Calculated properties

* pyrite-type PdS2 [Pa-3]: PBE density ρ 5.346 g/cm³, average nearest-neighbor distance ⟨d_NN⟩ 2.213 Å, a-axis lattice constant 5.962 Å, mean S–neighbor distance (4 nearest neighbors) 2.412 Å; vs measured: PdS2 (phase not stated): density 4.92 g/cm³ (phase prepared at 63 kbar, 1450 C, pycnometry)
* GeBiSbTe4 [R3m], sheet, 1 layer: LDA (remark: doubtful) ionization energy 5.2 eV
* rhombohedral graphite (carbon) [R-3m, No. 166], 2D sheet, 4-layer: HSE06 work function Φ 4.3 eV; vs measured: C (graphene monolayer, P63/mmc): work function 4.4 eV (monolayer, UPS)
* stishovite (SiO2) [P42/mnm]: PBE+D3(BJ) formation energy per atom -2.7 eV atom⁻¹; vs measured: formation enthalpy -874.4 kJ/mol (stishovite, 298 K)
* Zn3Hg3S4Se2 [P1, No. 1]: PBE (remark: doubtful: the gap is so narrow that the bands may be inverted) hole eff. mass (directional harmonic avg.) 0.120 m_0
* ordered Al1.5Ga0.5O3 [Cm, No. 8]: MACE-MPA-0 (machine-learned potential) volume 10 Å^3/atom
* zirconium orthogermanate (ZrGeO4) [F222, No. 22], arsenic substitutional on oxygen (AsO) (3-fold site), ε_biaxial = +1.5%, strain plane (110) in the ordered-cell basis, doping level 1/20: HSE06@PBE (remark: doubtful) calculated largest E_g near the Fermi energy 1.793 eV
* Li8Ag4Bi3Sb [P-43m]: r²SCAN density ρ 6.679 g/cm³, average nearest-neighbor distance ⟨d_NN⟩ 2.892 Å, a-axis lattice constant 6.748 Å, mean Bi–neighbor distance (8 nearest neighbors) 2.939 Å, mean Sb–neighbor distance (8 nearest neighbors) 2.871 Å
* Cd2HfGeO6 [R3, No. 146]: PBE density ρ 8.030 g/cm³, average nearest-neighbor distance ⟨d_NN⟩ 2.007 Å, a-axis lattice constant 5.457 Å, lattice parameter c 13.76 Å, mean Cd–neighbor distance (3 nearest neighbors) 2.239 Å
* Fe2CoNi intermetallic [Pmmm, No. 47]: SevenNet-0 (machine-learned potential) lowest optical-branch frequency at the BZ center (negative for an imaginary mode) 106.9 cm^-1
* NaLiPt4 [F-43m]: PBE a-axis lattice constant 7.502 Å
* LaAu intermetallic [Cmcm, No. 63], (010) surface plane, d_slab = 11.4 Å: r²SCAN average nearest-neighbor distance ⟨d_NN⟩ 3.134 Å, geometric slab thickness excluding atomic radii 8.801 Å, minimum atomic pair distance r_min 3.091 Å
* ordered Si0.5Ge0.5 [P1, No. 1], neutral germanium vacancy (VGe) (site 2 of 5), calculated in a cell of 30 atoms: LDA (remark: doubtful: a label or description may not fit the structure that was computed) calculated energy gap between occupied and unoccupied states 0.000 eV
* SnSi5 [P31m]: PBE a-axis lattice constant 6.898 Å, lattice parameter c 6.591 Å
* gallium monoselenide (GaSe), lead substitutional on gallium (PbGa) in a sheet, in-plane ε_xx = ε_yy = +2%, 1/18 substitution: HSE06 ionization energy 4.7 eV
* Ti3Pt3Ge2Si [P3m1, No. 156]: PBEsol hole eff. mass (directional harmonic avg.) 0.685 m_0
* Sn2Ge2C [Cm]: MACE-MPA-0 (machine-learned potential) (remark: doubtful: it relaxed to a cell whose proportions differ from the given one's by over 8%) volume 22 Å^3/atom
* molybdenum chromium boride MoCrB8 [C2/m, No. 12]: PBE a-axis lattice constant 7.464 Å, unit-cell edge length b 2.912 Å, lattice parameter c 7.441 Å
* TaWTe4 [P-6m2], Nb substituting for W, 1 in 4: rev-vdW-DF2 substitutional energy -1.4 eV
* digallium trisulfide (Ga2S3) [R-3c, No. 167], (11-20) surface plane, d_slab = 6.2 Å: PBE EA 5.0 eV
* tantalum molybdenum nitride TaMoN2 [P-3m1, No. 164], (10-10) surface plane, d_slab = 5.0 Å: PBEsol (remark: doubtful) density of states N(E) averaged over approximately E_F ± 0.2 eV 0.350 states/eV per atom
* TiGeSi(110) slab [F222, No. 22], d_slab = 4.3 Å: PBEsol work function Φ 3.9 eV
* rock-salt rubidium fluoride(001) slab, d_slab = 8.6 Å: PBE ionization energy 5.7 eV
* BaMg2Tl intermetallic [Fm-3m, No. 225]: PET-OMat-S (machine-learned potential) modulus of rigidity (Hill average) 7.77 GPa, Hill Young's modulus E_H 20.85 GPa, elastic stiffness coefficient c11 32.79 GPa, elastic stiffness coefficient c12 16.65 GPa, elastic stiffness coefficient c44 7.57 GPa, Poisson's ratio from the Hill-averaged bulk and shear moduli 0.342
* nickel diantimonide (NiSb2) [Pnnm, No. 58]: SevenNet-l3i5 (machine-learned potential) formation energy per atom -0.2 eV atom⁻¹; vs measured: formation enthalpy -74.1 kJ/mol (ε)
* indium aluminum antimonide In2AlSb3 [P3m1, No. 156]: PBEsol a-axis lattice constant 4.510 Å, lattice parameter c 22.32 Å
* pyrochlore La2Ti2O7 [Fd-3m], V substituting for Ti, 1 in 8: r²SCAN net magnetic moment of the simulation cell (spin only) 1 Bohr magnetons, maximum site-projected spin moment 0.807 Bohr magnetons
* InAl2As2Sb [Imm2, No. 44]: HSE06@PBE calculated energy gap 1.2 eV
* ScV2N2Br [P-6m2, No. 187]: PBE lowest optical-branch frequency at the BZ center (negative for an imaginary mode) 59.88 cm^-1
* ZnGaPS [R3m], (11-20) surface, 7.6 Å film: PBE ionization energy 5.7 eV
* Cs2Ge2Br3I3 [Cm, No. 8], neutral bromine vacancy (VBr) (next to 1 Ge), calculated in a cell of 30 atoms: PBEsol average outward displacement of the defect's nearest neighbors 0.392 Å, maximum host-atom displacement Δr_max 0.397 Å
* titanium molybdenum silicide TiMoSi4 [F222, No. 22], (110) surface plane, d_slab = 8.2 Å: r²SCAN density of states N(E) averaged over approximately E_F ± 0.2 eV 0.465 states/eV per atom